Computed values

| Crystal | Symmetry | Case | experiment | Functional | Remark | Result |
|---|---|---|---|---|---|---|
| Se₁₄Ta₁₀Te₅ | R3, No. 146 | - | - | r2SCAN+rVV10 | the magnetic order is undecided | max. atomic moment 0.38 μ_B; J_s 0.00 T; unsigned degree of spin polarisation at E_F 5 %; ferromagnetic stabilization energy relative to the lowest competing magnetic order -4 meV per magnetic atom |
| B₂₀Ni₂₁Sn₂ | I4/mmm, No. 139 | (001) slab, slab: large | - | r2SCAN | - | adsorption energy E_ads of H at the r2SCAN level -0.54 eV; adsorption energy E_ads of S at the r2SCAN level -1.96 eV; r2SCAN-calculated ΔΔE_ads(H − S) 1.42 eV |
| As₂CoGe₄ | P3̄m1, No. 164 | - | - | r2SCAN | - | calculated E_gap 0.0 eV |
| O₈TeV₂Zn | P2₁/c, No. 14 | - | - | r2SCAN+U | - | calculated lowest direct bandgap 2.61 eV |
| Ac4SbSi2O8Br | P21/m | (100) surface | - | r2SCAN+rVV10 | - | depth of the valence band maximum below the vacuum level in semilocal DFT 3.89 eV; semilocal EA 1.36 eV |
| rutile TiO2 | P42/mnm | ion: H, by: interstitial, directions: 1 | - | a learned potential (on structures that it relaxed and DFT didn't) | - | E_m (H_i, lowest-barrier path, MLIP) 0.78 eV |
| Ga₁₆Hf₆Ni₇ | Fm3̄m, No. 225 | - | - | r2SCAN | - | cell volume per atom 15 Å³ per atom |
| Ag₆GeO₈S | I4₁/amd, No. 141 | (112) slab | - | r2SCAN | - | γ_surf 0.5 J m⁻² |
| BaLaNaO₆W | Pnnn, No. 48 | - | - | derived from HSE06, and from the study of self-trapping (r2SCAN, with the carrier's self-interaction removed), with any spin-orbit correction | - | calculated bandgap with any SOC correction, minus the depth of the electron polaron level 2.98 eV |
| C₃O₈Sc₁₀ | P1̄, No. 2 | - | - | r2SCAN | - | modulus of elasticity in shear 118 GPa; elastic modulus 285 GPa |
| C₆K₂Ni₂O₁₅ | R3̄c, No. 167 | - | - | r2SCAN+U | - | E_f -1.5 eV/atom |
| RbHf2S4 | P21/m | (201) surface | - | r2SCAN | - | electron work function 3.3 eV |
| CoIr2Pt2Al4 | I4/mmm | - | - | r2SCAN | - | E_f -0.9 eV/atom |
| ZrSi2 | Cmcm | (021) surface | - | the study of adsorption in HSE06+D4 (starting from r2SCAN's structures) | - | adsorption energy of hydrogen from HSE06 with the D4 dispersion correction -0.73 eV; adsorption energy of nitrogen from HSE06 with the D4 dispersion correction -1.18 eV; E_ads(H) − E_ads(N) (HSE06+D4) 0.45 eV |
| MgO₄SiZn | R3̄, No. 148 | - | - | r2SCAN | - | cell volume per atom 12 Å³ per atom |
| Li₇Cu(SO₄)₄·4H₂O | P1, No. 1 | - | - | r2SCAN | - | self-trapping energy of the hole polaron 1.26 eV; self-trapped hole (STH) level above E_v 2.78 eV |
| Al₈As₇BiS₈Zn₈ | R3m, No. 160 | - | - | r2SCANh | - | calculated E_g (with SOC) 1.21 eV; ρ_calc 4.13 g cm⁻³; energy above the convex hull of competing phases 31 meV atom⁻¹ |
| N₄Sc₃Zr | Pm3̄m, No. 221 | - | - | r2SCAN | - | cell volume per atom 12 Å³ per atom |
| B₃Ru₈ | P6₃/mmc, No. 194 | (0001) slab | - | r2SCAN | - | γ_surf 2.6 J m⁻² |
| AgBiO₂ | R3̄m, No. 166 | (011̄2) slab | - | r2SCAN+rVV10 | - | ionization potential 4.4 eV |
| Bi₇O₄₈PdPtSc₇Sr₁₆ | P1̄, No. 2 | - | - | r2SCANh | - | E_f -2.5 eV/atom |
| CsTcO4 | Pnma | - | - | HSE06 | - | calculated lowest direct bandgap 5.06 eV |
| Th7Co4Ge2Si7 | P21/m | interstitial He | - | r2SCAN | - | binding energy of a single interstitial He atom -1.19 eV; relaxation volume of one He interstitial 4.4 Å^3; change in total magnetization of the cell upon insertion of one He atom 0.08 μ_B |
| AuBCaF₁₀ | R3̄, No. 148 | - | - | r2SCAN+rVV10 | - | modulus of elasticity in shear 9 GPa; elastic modulus 23 GPa |
| AlCuMg₈Se₁₆Zn₆ | I4̄2m, No. 121 | - | - | r2SCAN | - | bulk modulus K 56 GPa |
| cubic GeTe | - | - | - | optB86b-vdW | - | magnetic moment per atom 0.0 μB per atom |
| NO₂TaTi₂ | P6̄m2, No. 187 | (112̄1) slab | - | r2SCAN | - | γ_surf 2.1 J m⁻² |
| AuC₂V₃ | P6₃/mmc, No. 194 | - | - | r2SCAN | - | modulus of elasticity in shear 91 GPa; elastic modulus 240 GPa |
| F₂HfO₁₁P₂Ta₂ | Pc, No. 7 | - | - | r2SCAN+rVV10 | - | bulk modulus K 49 GPa |
| BaSO4 | Pnma | - | volume = 14.46 Å³/atom (diffraction) | r2SCAN | - | cell volume per atom 15 Å³ per atom |
| NaP | P2₁2₁2₁, No. 19 | - | - | a learned potential, on slabs that it relaxed and DFT didn't | - | weighted surface energy ⟨γ⟩ from the Wulff construction (slabs optimised with an ML potential, not with DFT) 0.48 J m⁻²; percentage area of the dominant form in the equilibrium habit, from slabs optimised with a machine-learned interatomic potential and not DFT 39 %; Wulff shape flatness (MLIP-relaxed slabs, no DFT relaxation) 1.03; elongation of the Wulff polyhedron based on surface slabs relaxed by a machine-learned force field instead of DFT 1.66; Wulff particle sphericity Ψ (surface slabs relaxed by a machine-learning force field, not DFT) 0.90 |
| GeNi₂P | Pbca, No. 61 | (010) slab | - | the study of adsorption in HSE06 (starting from r2SCAN's structures) | - | HSE06-calculated chlorine adsorption energy ΔE_Cl -0.93 eV; energy of adsorption of OH from the Heyd–Scuseria–Ernzerhof (HSE06) functional -0.28 eV; HSE06 adsorption energy difference E_ads(Cl) − E_ads(OH) -0.65 eV |